DFT results

Experiment gives GeS (amorphous) a density of 3.31 g/cm³ (red-brown form, specific gravity). At the rev-vdW-DF2 level, rock-salt germanium(II) sulfide shows an a-axis lattice constant of 5.410 Å, a density of 4.393 g/cm3, a mean NN distance of 2.705 Å and a minimum nearest-neighbour distance for Ge of 2.705 Å. In the lab, unstrained C (diamond, Fd-3m) shows a band gap of 5.5 eV. At the DFT-PBEsol level, cubic diamond (carbon) (-0.5% uniaxial strain along [110]) shows a theoretical electronic band gap of 3.98 eV. At the PET-OMat-S (machine-learned potential) level, ordered Zr0.5Hf0.5N (space group Pmmn) shows a compression modulus of 244 GPa. According to PBE+D3(BJ), ordered Mg0.5Zn0.5Te (space group P-4m2) has an atomic volume of 31.0 Å^3/atom. When AuSn (B8_1, P63/mmc) is measured, the band gap is 0 eV (a metal, no gap). At the PBE+D3 level, AuSn (space group R-3m) shows a theoretical electronic band gap of 0.00 eV. Experiment gives MoO3 (α) a band gap of 3.0 eV (approximate, reported values vary from 2.7 to 3.2 eV). According to PBE+D3(BJ), molybdic anhydride (space group Ama2) has a theoretical electronic band gap of 2.18 eV. According to SevenNet-0 (machine-learned potential), ZrSnSe4 (space group I-4) (+4.5% biaxial strain in the (110) plane) has a strain energy of 6.884 meV per atom and a ⟨σ_∥⟩ (tension positive) of 0.814 GPa. According to DFT-PBE, technetium(IV) oxide (space group P2_1/c) has a N(E) within ~0.4 eV of E_F of 0.534 states/eV per atom.